BaIrIn2 (Cmcm): theory against experiment

### Volume
| source | value | notes |
|---|---|---|
| DFT-LDA | 24.35 Å³/atom | calculated |
| SevenNet-0 (machine-learned potential) | 26.93 Å³/atom | calculated |
| MACE-MPA-0 (machine-learned potential) | 26.78 Å³/atom | calculated |
| GGA-PBEsol | 25.02 Å³/atom | calculated |
| r2SCAN+rVV10 | 25.69 Å³/atom | calculated |
| r²SCAN | 26.31 Å³/atom | calculated |
| optB86b-vdW | 25.58 Å³/atom | calculated |
| PET-MAD-S 1.6 (machine-learned potential) | 26.38 Å³/atom | calculated |
| r2SCAN+D3(BJ)-ATM | 25.8 Å³/atom | calculated |
| GGA-PBE | 26.67 Å³/atom | calculated |
| lab | 25.71 Å³/atom | diffraction |